Computed values

[DFT (r2SCAN)] HgSc2SeTe3 in P1, on the lattice of HgAl2SeTe3: computed minimum direct band gap = 1.688 eV
[r2SCAN+rVV10+SOC] Ge5S2Se3 in I4/mmm (remark: doubtful: the gap is so narrow that the bands may be crossed or inverted): computed minimum direct band gap = 0.078 eV
[GFN1-xTB (tight binding)] anatase TiO2 in I41/amd, +1.5% shear strain between [001] and [100]: computed minimum direct band gap = 1.783 eV [experiment: unstrained TiO2 (anatase, I41/amd): smallest direct gap 3.98 eV (experiment quoted from earlier work)]
[hybrid DFT (HSE06)] SrBiAsO6 in P312, +2.4% biaxial strain in the (0001) plane: computed minimum direct band gap = 3.025 eV, strain energy per atom = 14.95 meV atom⁻¹, average in-plane stress (tensile positive) = 6.908 GPa
[HISS] 2H-CuGaO2 in P6_3/mmc: computed minimum direct band gap = 4.470 eV [experiment: CuGaO2 (Pna21): band gap 1.47 eV (powder, diffuse reflectance absorption edge)]
[ωB97X] AgRb2GaF6 in P-3m1: computed minimum direct band gap = 9.946 eV
[hybrid DFT (HSE06)] KAg2RhF6 in R-3, on the lattice of RbAg2RhF6: computed minimum direct band gap = 3.950 eV
[GW (G0W0@HSE06)] Sb2SnSe5 in P1, -2.4% biaxial strain in the (001) plane, other dimensions held: computed minimum direct band gap = 2.558 eV
[DD-r2SCANH] CdI2-type SnSe2: computed minimum direct band gap = 2.115 eV [experiment: smallest direct gap 1.97 eV (CdI2 type, single crystal, 77 K, allowed direct transitions, optical absorption edge)]
[DD-r2SCANH] Ba2HFBr2 in P-4m2: computed minimum direct band gap = 6.202 eV
[HSE12s] Sc3GaN4 in Cmmm, on the lattice of Sc3InN4: computed minimum direct band gap = 1.850 eV
[hybrid DFT (HSE06)] Ba2AlTaO6 in Fm-3m: computed minimum direct band gap = 4.777 eV
[HSEsol] 10H-SiC in P3m1: computed minimum direct band gap = 4.077 eV [experiment: SiC (cubic, F-43m): smallest direct gap 6.0 eV (300 K)]
[hybrid DFT (HSE06)] half-Heusler ZrIrAs: computed minimum direct band gap = 1.093 eV
[hybrid DFT (HSE06)] K2Li4LaAcAs4 in C2/m, +1% biaxial strain in the (001) plane, other dimensions held: computed minimum direct band gap = 1.525 eV
[hybrid DFT (HSE06)] CdPbF6 in R-3 (remark: doubtful: it relaxed to a cell whose proportions differ from the given one's by over 8%): computed minimum direct band gap = 4.260 eV
[hybrid DFT (HSE06)] CsClI6 in R-3m: computed minimum direct band gap = 2.097 eV
[hybrid DFT (HSE06)] Al3BP4 in P-4m2, on the lattice of Ga3BP4: computed minimum direct band gap = 1.688 eV
[hybrid DFT (HSE06)] In2AlP2As in Cm: computed minimum direct band gap = 1.701 eV, hole effective mass (harmonic mean over directions) = 0.229 m₀
[MVS] post-perovskite MgGeO3 in Cmcm, +0.5% biaxial strain in the (100) plane: computed minimum direct band gap = 4.099 eV [experiment: unstrained MgGeO3 (Pbca): optical gap 5.68 eV (polycrystal, 295 K, diffuse reflectance)]
[hybrid DFT (HSE06)] Mg5Se2Te3 in I-4m2, -1.6% uniaxial strain along [001]: computed minimum direct band gap = 3.095 eV
[GW (G0W0@r2SCAN)] Sr2NBr in R3m, on the lattice of Ca2NBr: computed minimum direct band gap = 2.971 eV
[hybrid DFT (HSE06)] Y3GaAlN5 in R3m: computed minimum direct band gap = 2.536 eV
[r2SCAN+rVV10] Na4AuIBrCl in P2/m, -0.8% uniaxial strain along [001]: computed minimum direct band gap = 2.774 eV
[HSE03] Sc3In3GaN7 in R3m, -1% biaxial strain in the (0001) plane: computed minimum direct band gap = 1.788 eV
[hybrid DFT (HSE06)] CdPbO3 in R-3: computed minimum direct band gap = 1.262 eV, hole effective mass (harmonic mean over directions) = 1.286 m₀
[DFT (r2SCAN)] ScInAl2N4 in P-4m2, +0.8% biaxial strain in the (001) plane: computed minimum direct band gap = 2.512 eV
[DFT-PBEsol] otavite (CdCO3), at 3 GPa: computed minimum direct band gap = 3.806 eV
[HSE06+D3] C2BrNO in P-1: computed minimum direct band gap = 4.595 eV
[GFN1-xTB (tight binding)] B4P2AsSb in Pmm2: computed minimum direct band gap = 1.139 eV
[B3PW91] δ-LiAlO2: computed minimum direct band gap = 8.658 eV
[DFT (LDA)] Sn2TiS2Se4 in P-3m1, +3% biaxial strain in the (0001) plane (remark: doubtful: the gap is so narrow that the bands may be crossed or inverted): computed minimum direct band gap = 0.139 eV